Computed values

HSE06 hybrid DFT run on La4Sb3O4 (space group #5), neutral La monovacancy (site 3 of 3), 33-atom supercell, elemental reference states (remark: doubtful: it includes the strain energy of another functional's geometry) finished: defect formation energy = 6.79 eV
DFT (PBEsol) run on MgZn3Se3Te (space group R3m) finished: elastic constant C13 = 34.03 GPa, elastic constant C33 = 99.08 GPa, elastic constant C44 = 16.61 GPa, Poisson's ratio (Hill average) = 0.327, longitudinal speed of sound in a polycrystal = 4.137 km/s, transverse speed of sound in a polycrystal = 2.099 km/s
MACE-MPA-0 (machine-learned potential) run on BaLaCuS3 (010) (space group #11), film 4.1 angstroms in thickness finished: surface energy = 0.53 J/m²
r2SCAN+rVV10 run on HfTi2SiC4 (11-20) (space group #156), film 6.7 angstroms in thickness finished: electron affinity = 3.08 eV
DFT (PBEsol) run on Zr2RuZn (space group #123), Ir-on-Ru substitution, substitution level 1/8 finished: substitution energy = -0.40 eV
r2SCAN+SOC run on MgV2Ga4 (space group #139), neutral Mg monovacancy, 28-atom supercell, elemental reference states finished: defect formation energy = 0.36 eV
r2SCAN meta-GGA run on Ni8Cu3 (space group #12) finished: density of states within about 0.4 eV of the Fermi level = 1.077 states/eV per atom, spin polarisation near the Fermi level = -68.15 %, largest spin moment on one atom = 0.773 μB
MACE-MPA-0+D3(BJ) (machine-learned potential) run on TiVO4 (010) (space group #11), film 9.2 angstroms in thickness finished: surface energy = 0.65 J/m²
r2SCAN+rVV10 run on ZrGe2O6 (space group #162) (remark: doubtful) finished: mean electron mass = 0.89 electron masses
HSE06 hybrid DFT run on InAl3P2Sb2 (11-20) (space group #160), film 4.2 angstroms in thickness finished: theoretical band gap = 2.38 eV
HSE06 hybrid DFT run on Mg5CdS6 (space group C2/m), (010) surface, 16.6 Å film finished: surface energy = 0.95 J/m²
DD-PBE0 run on RbAuI4O12 (space group #5), neutral Au on the I site (site 1 of 2), 36 atoms per supercell finished: theoretical widest gap near the Fermi level = 3.600 eV, theoretical gap between filled and empty levels = 3.600 eV, net spin moment of the cell = 2 μB, largest spin moment on one atom = 0.825 μB [measured: undoped RbAuI4O12 (C2): band gap 2.5 eV]
DFT (PBEsol) run on SrIrO3 (space group P63mc) finished: reflectance at 589 nm = 13.24 %, refractive index at 589 nm = 2.143, extinction coefficient at 589 nm = 0.039, refractive index at 193 nm = 1.841, extinction coefficient at 193 nm = 1.468
BLYP run on Y2Ni2O7 (space group #227), neutral native O interstitial, 44-atom supercell, elemental reference states (remark: doubtful: it includes the strain energy of another functional's geometry) finished: defect formation energy = 2.82 eV
r2SCAN+SOC run on BaSr4Zn (space group #123), In-on-Zn substitution, substitution level 1/4 (remark: doubtful: it includes the strain energy of another functional's geometry) finished: substitution energy = -0.83 eV
SG4 run on Pd2B (010) (space group #58), film 5.1 angstroms in thickness finished: work function = 4.60 eV
HSE06 hybrid DFT run on In5Ga2As3Sb4 (space group Cm), neutral Sb-on-In antisite (site 5 of 5), 42-atom cell finished: theoretical gap between filled and empty levels = 0.000 eV, largest spin moment on one atom = 0.000 μB
r2SCAN+D3(BJ) run on Ga2Al2BAs5 (space group #160), neutral Ga monovacancy (site 2 of 2), 40-atom supercell, elemental reference states (remark: doubtful: it includes the strain energy of another functional's geometry) finished: defect formation energy = 3.36 eV
optPBE-vdW run on CoAsP (space group #14) (remark: doubtful: it includes the strain energy of another functional's geometry) finished: energy of formation = -0.38 eV per atom
DFT (PBEsol) run on Sc10Ge4N3 (space group I4/mmm), S substituting for N (site 1 of 2), 1 in 6 finished: substitution energy = 2.71 eV
DFT-LDA run on stannite Cu2CdSnTe4, W-on-Cd substitution, substitution level 1/4 (remark: doubtful: it includes the strain energy of another functional's geometry) finished: substitution energy = 3.28 eV
r2SCAN meta-GGA run on tetragonal Cu2CdGeSe4 finished: volume = 23.1 Å³ per atom
r2SCAN meta-GGA run on CrPd8 (100) (space group #139), film 8.2 angstroms in thickness (remark: not the ground state) finished: density of states within about 0.2 eV of the Fermi level = 1.573 states/eV per atom, spin polarisation near the Fermi level = 48.39 %, largest spin moment on one atom = 3.376 μB
r2SCAN meta-GGA run on V3Cr5 (110) (space group #123), film 4.0 angstroms in thickness finished: mean distance to the nearest neighbour = 2.276 Å, distance between the film's outermost nuclei = 1.912 Å, shortest distance between two atoms = 2.202 Å